| Compound | Space group | System | Functional | Mean atomic volume [Å^3/atom] | lab value |
|---|---|---|---|---|---|
| Ca₆Cu₂AuBi₃ | Immm, No. 71 | - | PET-MAD-S 1.6 (machine-learned potential) | 26.9 | - |
| ScIrGa₂ | Cmcm, No. 63 | under uniaxial strain of +3% in the [010] direction | DFT-HSE06 | 17.0 | - |
| Na₂PbI₄ | Cmmm, No. 65 | +2.4% (001) biaxial strain | DFT-PBEsol | 39.0 | - |
| CsTaOCl4 | C2 | - | SevenNet-0 (machine-learned potential) | 29.2 | - |
| IrPt2Al2 | C2/m | - | DFT-PBEsol | 15.0 | - |
| ordered ZrTe₀.₂₅Se₀.₇₅ | I4mm, No. 107 | - | r2SCAN+D3(BJ) | 21.9 | - |
| MoSi₂C₃ | P3m1, No. 156 | - | DFT-r2SCAN | 11.2 | - |
| orthorhombic CaGeO₃ perovskite | - | -2.25% (100) biaxial strain | rigid-ion Morse (force field) | 10.2 | unstrained CaGeO3 (Pnma): volume = 10.32 Å³/atom (diffraction) |
| HfS | I4₁md, No. 109 | - | DFT-HSE06 | 16.8 | - |
| NiGaO₃ | P6₃/mmc, No. 194 | +1% (112̄0) biaxial strain | DFT-HSE06 | 9.8 | - |
| HfZr2Ni3 | P4/mmm | - | SevenNet-l3i5 (machine-learned potential) | 16.4 | - |
| ScSb3Se4Te2 | Pm | - | HSE06+D3(BJ) | 26.5 | - |
| SrIrCoB₂ | I4̄m2, No. 119 | - | r2SCAN+rVV10 | 14.9 | - |
| Au₅Ag | Cmmm, No. 65 | under uniaxial strain of -0.5% in the [010] direction | DFT-PBEsol | 16.9 | - |
| CB₄Cl₆O | R3m, No. 160 | - | PET-OMat-S+D3(BJ) (machine-learned potential) | 21.9 | volume = 22.69 Å³/atom (292 K, diffraction) |
| Mg₂CdIr₉ | Imm2, No. 44 | - | mBEEF | 14.1 | - |
| ordered Mg₀.₅Hg₀.₅S | I4̄2d, No. 122 | - | DFT-PBEsol | 23.8 | - |
| BFCl₂ | Cmcm, No. 63 | - | rVV10 | 21.4 | - |
| In₄N₃Sb | R3m, No. 160 | - | DFT-HSE06 | 19.7 | - |
| rock salt CdSe | - | -1.2% (110) biaxial strain | DFT-HSE06 | 22.7 | unstrained CdSe (P63mc): volume = 28.05 Å³/atom (diffraction) |
| Mo₂NbSb | P4₂/mmc, No. 131 | - | DFT-r2SCAN | 17.0 | - |
| CsNa₂TlCl₄ | P2/m, No. 10 | - | DFT (LDA) | 26.6 | - |
| CdHgSeTe | Pm, No. 6 | under uniaxial strain of +0.8% in the [001] direction | DFT-PBEsol | 31.4 | - |
| La₃YB₄S₁₂ | Pm, No. 6 | - | DFT-PBEsol | 22.0 | - |
| CoIr₃Sb₄Te₄ | R3, No. 146 | - | DFT-r2SCAN | 21.9 | - |
| InBiO₂ | P6₃/mmc, No. 194 | -1.2% (112̄0) biaxial strain | DFT-HSE06 | 16.4 | - |
| CrTiSiC3 | P3m1 | - | vdW-DF2 | 12.2 | - |
| ScRh₂NiB | P4/mmm, No. 123 | +3% (110) biaxial strain | DFT-PBEsol | 13.3 | - |
| SrCaPt₂Ge₂Si₄ | Amm2, No. 38 | - | DFT-PBEsol | 18.5 | - |
| BaAl2O4 | P6322 | -1.5% uniaxial strain along [0001] | DFT-PBEsol | 14.7 | unstrained BaAl2O4 (P6322): volume = 14.88 Å³/atom (diffraction) |
| Ag₂Ga₂S₃Te | C2, No. 5 | - | DFT-HSE06 | 23.8 | - |
| TiCo₄Pt | F4̄3m, No. 216 | - | EAM (force field) | 12.6 | - |